How well do first-principles methods describe BaIr2In9 (P6/mmm)?

Volume
- calculated, r2SCAN+rVV10: 24.45 Å³/atom
- calculated, r2SCAN meta-GGA: 24.87 Å³/atom
- calculated, DFT (PBEsol): 24.26 Å³/atom
- calculated, MACE-MPA-0 (machine-learned potential): 25.3 Å³/atom
- experiment: 24.16 Å³/atom (293 K, diffraction)

Lattice constant c
- calculated, r2SCAN meta-GGA: 4.327 Å
- experiment: 4.27 Å (293 K, diffraction)

Lattice constant a
- calculated, r2SCAN meta-GGA: 8.919 Å
- experiment: 8.855 Å (293 K, diffraction)